Calculated properties

Q: What does WC give for HfTiSn<sub>2</sub>C<sub>4</sub> [P3m1]?
A: The calculated smallest valence-to-conduction band gap at the same k-point is 1.153 eV.

Q: What does HSE06 hybrid DFT give for CsKRb<sub>2</sub>Li<sub>4</sub>Te<sub>4</sub> [I4mm] (+1.5% equibiaxial strain in (001))?
A: The calculated smallest valence-to-conduction band gap at the same k-point is 3.107 eV.

Q: What does HSE06 hybrid DFT give for Ti<sub>2</sub>SiGeO<sub>8</sub> [I-4m2] (in the Sn<sub>2</sub>SiGeO<sub>8</sub> lattice)?
A: The calculated smallest valence-to-conduction band gap at the same k-point is 3.857 eV.

Q: What does DFT-LDA give for CsVN<sub>2</sub> [Fd-3m]?
A: The calculated smallest valence-to-conduction band gap at the same k-point is 0.574 eV.

Task: estimate the HISS+SOC result for RbKAgRhH<sub>6</sub> [P3m1].
Answer: calculated smallest valence-to-conduction band gap at the same k-point 3.669 eV

Task: estimate the HSE06 hybrid DFT result for Rb<sub>2</sub>AuCl [R-3m].
Answer: calculated smallest valence-to-conduction band gap at the same k-point 3.557 eV

Task: estimate the LDA+U result for TiO<sub>2</sub>(B) [C2/m].
Answer: calculated smallest valence-to-conduction band gap at the same k-point 3.308 eV
In the lab, TiO2 (anatase, I41/amd) shows a smallest direct gap of 3.5 eV.

Q: What does HSE06 hybrid DFT give for Sr<sub>2</sub>AlBiO<sub>6</sub> [I4/m]?
A: The calculated smallest valence-to-conduction band gap at the same k-point is 2.489 eV.

Task: estimate the HSE06 hybrid DFT result for Mg<sub>3</sub>CdO<sub>4</sub> [C2/m] (in the Mg<sub>3</sub>ZnO<sub>4</sub> lattice).
Answer: calculated smallest valence-to-conduction band gap at the same k-point 5.051 eV

Q: What does rev-vdW-DF2 give for Na2CaHfTe4 [P2/m] (-1.6% biaxial strain in the (001) plane) (remark: doubtful: the gap is so narrow that the bands may be crossed or inverted)?
A: The calculated smallest valence-to-conduction band gap at the same k-point is 0.077 eV.

Q: What does HSE06 hybrid DFT give for K3In2Cl5 [I4/mmm] (on the lattice of K3In2Br5)?
A: The calculated smallest valence-to-conduction band gap at the same k-point is 3.151 eV.

Task: estimate the DD-r2SCANH result for MgV<sub>2</sub>O<sub>6</sub> [C2/m] (remark: doubtful: this method may have relaxed the cell to another structure than the given one).
Answer: calculated smallest valence-to-conduction band gap at the same k-point 5.450 eV

Q: What does DFT-LDA give for MgZn2N2 [P-3m1] (+1% biaxial strain in the (0001) plane)?
A: The calculated smallest valence-to-conduction band gap at the same k-point is 0.362 eV.

Q: What does HSE06 hybrid DFT give for SrNbNO<sub>2</sub> [I4cm] (+0.5% axial strain in the [110] direction)?
A: The calculated smallest valence-to-conduction band gap at the same k-point is 2.897 eV, the E(ε) − E(0) is 0.260 meV per atom and the longitudinal stress in uniaxial tension (+) or compression (−) is 1.238 GPa.
Experiment gives unstrained SrNbNO2 (perovskite, I4/mcm) a band gap of 1.8 eV (powder, UV-vis diffuse reflectance spectroscopy).

Task: estimate the r2SCAN meta-GGA result for SrSeO4 [I41/a] (-2.25% biaxial strain in the (001) plane, other dimensions held).
Answer: calculated smallest valence-to-conduction band gap at the same k-point 4.814 eV

Q: What does DFT (PBEsol) give for PbGe4SeTe4 [I4/mmm]?
A: The calculated smallest valence-to-conduction band gap at the same k-point is 0.295 eV.

Task: estimate the HSE06+D3(BJ) result for LaSI [R-3m].
Answer: calculated smallest valence-to-conduction band gap at the same k-point 3.901 eV

Q: What does PBEsol+D3(BJ) give for β-BeO?
A: The calculated smallest valence-to-conduction band gap at the same k-point is 7.106 eV.
As measured, BeO (P63mc) has a band gap of 10.6 eV.

Task: estimate the HISS result for Cs<sub>2</sub>PbCl<sub>2</sub>At<sub>2</sub> [I4/mmm] (1.5 GPa).
Answer: calculated smallest valence-to-conduction band gap at the same k-point 3.091 eV

Q: What does HSE06 hybrid DFT give for GeSi<sub>5</sub>N<sub>8</sub> [F-43m] (+0.8% axial strain in the [111] direction)?
A: The calculated smallest valence-to-conduction band gap at the same k-point is 4.847 eV, the E(ε) − E(0) is 1.250 meV per atom and the longitudinal stress in uniaxial tension (+) or compression (−) is 5.917 GPa.

Q: What does WC give for MgHfO<sub>3</sub> [R-3] (in the CdHfO<sub>3</sub> lattice)?
A: The calculated smallest valence-to-conduction band gap at the same k-point is 4.374 eV.

Task: estimate the DSH+SOC result for PbBr<sub>3</sub> [C2/m].
Answer: calculated smallest valence-to-conduction band gap at the same k-point 3.300 eV

Q: What does WC give for Al<sub>5</sub>P<sub>3</sub>As<sub>2</sub> [R3m] (-2.4% equibiaxial strain in (0001))?
A: The calculated smallest valence-to-conduction band gap at the same k-point is 2.126 eV.

Q: What does RS-DDH give for SnHgSeTe [P6<sub>3</sub>mc]?
A: The calculated smallest valence-to-conduction band gap at the same k-point is 0.795 eV.